- Hg2SnF6 [P-31m]: DFT (r2SCAN) incompressibility 52 GPa
- monoclinic GaAlNAs [Pm]: PET-OMat-S (machine-learned potential) incompressibility 74 GPa
- CeZr3 [Pm-3m]: DFT-PBE incompressibility 74 GPa
- rock salt hafnium carbide: DFT (r2SCAN) incompressibility 253 GPa; vs measured: bulk modulus 241 GPa (298 K)
- Zr3Si3N8 [R3]: PET-OMat-S (machine-learned potential) incompressibility 146 GPa
- ZnSiO3 [Ibam], started as Ibam: DFT-PBE incompressibility 124 GPa; vs measured: ZnSiO3 (ilmenite): bulk modulus 216 GPa (K' assumed 4, static compression XRD)
- orthorhombic ordered GeS₀.₇₅Se₀.₂₅ [Cmmm]: PET-OMat-S (machine-learned potential) incompressibility 60 GPa
- half-Heusler lithium zinc arsenide: DFT-PBEsol incompressibility 60 GPa
- rhombohedral lead tin selenide (Pb₄Sn₃Se₇) [R-3m]: MACE-MPA-0 (machine-learned potential) incompressibility 45 GPa
- vacancy-ordered double perovskite cesium hexabromostannate [Fm-3m]: revPBE incompressibility 5 GPa; vs measured: bulk modulus 11 GPa (powder, synchrotron X-ray diffraction to 20 GPa)
- cubic Sc (scandium) [Im-3m]: DFT-PBE incompressibility 53 GPa; vs measured: Sc (P63/mmc): bulk modulus 56.7 GPa (298 K)
- GaP (gallium phosphide): DFT-PBEsol incompressibility 85 GPa; vs measured: bulk modulus 88.7 GPa (zincblende)